MnCoAlB2 (Amm2) by r2SCAN → magnitude of C_Q(Co) 21.0 MHz, highest Co NQR frequency 4.43 MHz, Al-site V_zz -1.19 ×10²¹ V/m², η_Q(Al) 0.02, magnitude of C_Q(Al) 4.21 MHz, highest Al NQR frequency 1.26 MHz
RbNaCuF6 (Ima2) by r2SCAN → magnitude of C_Q(Na) 5.29 MHz, highest Na NQR frequency 2.71 MHz, Cu-site V_zz -2.24 ×10²¹ V/m², η_Q(Cu) 0.05, magnitude of C_Q(Cu) 11.9 MHz, highest Cu NQR frequency 5.96 MHz
CuInBr4 (P-42c) by r2SCAN+rVV10 → magnitude of C_Q(In) 4.48 MHz, highest In NQR frequency 0.724 MHz, Br-site V_zz 33.0 ×10²¹ V/m², η_Q(Br) 0.72, magnitude of C_Q(Br) 246 MHz, highest Br NQR frequency 133 MHz
CoGa2Cl8 (C2/c) by r2SCAN+U+rVV10 → magnitude of C_Q(Ga) 20.7 MHz, highest Ga NQR frequency 10.9 MHz
Hf3Mo2Ga3 (P63/mcm) by r2SCAN → magnitude of C_Q(Mo) 4.05 MHz, highest Mo NQR frequency 1.22 MHz, Ga-site V_zz 5.64 ×10²¹ V/m², η_Q(Ga) 0.41, magnitude of C_Q(Ga) 23.3 MHz, highest Ga NQR frequency 12.0 MHz
C14H14Cl2Zr (C2/c) by r2SCAN+rVV10 → magnitude of C_Q(Cl) 16.4 MHz, highest Cl NQR frequency 9.12 MHz
LuOAt (P4/nmm) by r2SCAN+rVV10 → magnitude of C_Q(O) 0.169 MHz, highest O NQR frequency 0.051 MHz, At-site V_zz -4.19 ×10²¹ V/m², η_Q(At) 0.00
Pd3GaBi2 (Cmc21) by r2SCAN → magnitude of C_Q(Bi) 330 MHz, highest Bi NQR frequency 53.3 MHz
Li2MgMn3O8 (P4332) by r2SCAN+U → magnitude of C_Q(Mg) 5.85 MHz, highest Mg NQR frequency 1.75 MHz, Mn-site V_zz -1.50 ×10²¹ V/m², η_Q(Mn) 0.80, magnitude of C_Q(Mn) 12.0 MHz, highest Mn NQR frequency 3.27 MHz
FrAs4O6Cl (P6/mmm) by r2SCAN+rVV10 → magnitude of C_Q(Cl) 0.051 MHz, highest Cl NQR frequency 0.025 MHz
zircon-type bismuth vanadium tetraoxide by r2SCAN → magnitude of C_Q(V) 3.95 MHz, highest V NQR frequency 0.847 MHz, O-site V_zz -3.32 ×10²¹ V/m², η_Q(O) 0.56, magnitude of C_Q(O) 2.06 MHz, highest O NQR frequency 0.585 MHz [experiment: BiVO4 (C2/c): quadrupole coupling 4.97 MHz (for V, for ⁵¹V, by solid-state nuclear magnetic resonance, on a polycrystal)]
TaIr3Ga2 (P4/mmm) by r2SCAN → magnitude of C_Q(Ga) 4.61 MHz, highest Ga NQR frequency 2.31 MHz
Ti4Pd2Zn (R-3m) by r2SCAN → magnitude of C_Q(Zn) 0.706 MHz, highest Zn NQR frequency 0.212 MHz
CaScAg2 (P4/mmm) by r2SCAN → magnitude of C_Q(Sc) 5.11 MHz, highest Sc NQR frequency 1.09 MHz, Ag-site V_zz -1.91 ×10²¹ V/m², η_Q(Ag) 0.00
Mg5CuZn (P4/mmm) by r2SCAN → magnitude of C_Q(Zn) 2.33 MHz, highest Zn NQR frequency 0.700 MHz
TiTa2Se6 (C2/m) by r2SCAN+rVV10 → magnitude of C_Q(Ta) 1253 MHz, highest Ta NQR frequency 268 MHz
Ba2V2O7 (C2/m) by r2SCAN → magnitude of C_Q(V) 3.54 MHz, highest V NQR frequency 0.757 MHz
SrRh2Cu (R3m) by r2SCAN → magnitude of C_Q(Cu) 23.6 MHz, highest Cu NQR frequency 11.8 MHz
Cs4CaCl6 (R-3c) by r2SCAN+rVV10 → magnitude of C_Q(Cl) 4.09 MHz, highest Cl NQR frequency 2.12 MHz
NiAl2Si2 (Immm) by r2SCAN → magnitude of C_Q(Al) 7.79 MHz, highest Al NQR frequency 2.31 MHz, Si-site V_zz 3.03 ×10²¹ V/m², η_Q(Si) 0.36
Sc4Zn2GaAl (R-3m) by r2SCAN → magnitude of C_Q(Ga) 0.346 MHz, highest Ga NQR frequency 0.173 MHz, Al-site V_zz -0.08 ×10²¹ V/m², η_Q(Al) 0.00, magnitude of C_Q(Al) 0.281 MHz, highest Al NQR frequency 0.084 MHz
LiIn(IO3)4 (P-1) by r2SCAN+rVV10 → magnitude of C_Q(In) 98.2 MHz, highest In NQR frequency 15.3 MHz
LiSrBiCl6 (P-31c) by r2SCAN+rVV10 → magnitude of C_Q(Sr) 17.3 MHz, highest Sr NQR frequency 2.89 MHz, Bi-site V_zz 3.69 ×10²¹ V/m², η_Q(Bi) 0.00, magnitude of C_Q(Bi) 37.6 MHz, highest Bi NQR frequency 6.27 MHz
ZnGaSn2 (P4/mmm) by r2SCAN → magnitude of C_Q(Ga) 10.2 MHz, highest Ga NQR frequency 5.11 MHz, Sn-site V_zz -2.96 ×10²¹ V/m², η_Q(Sn) 0.18